In the lab, SiC (P3m1) at ambient pressure shows a volume of 10.34 Å³/atom (diffraction). 10H-SiC in P3m1 (at 8 GPa) was studied in PBEsol, where its cell volume per atom equals 10.0 Å^3/atom.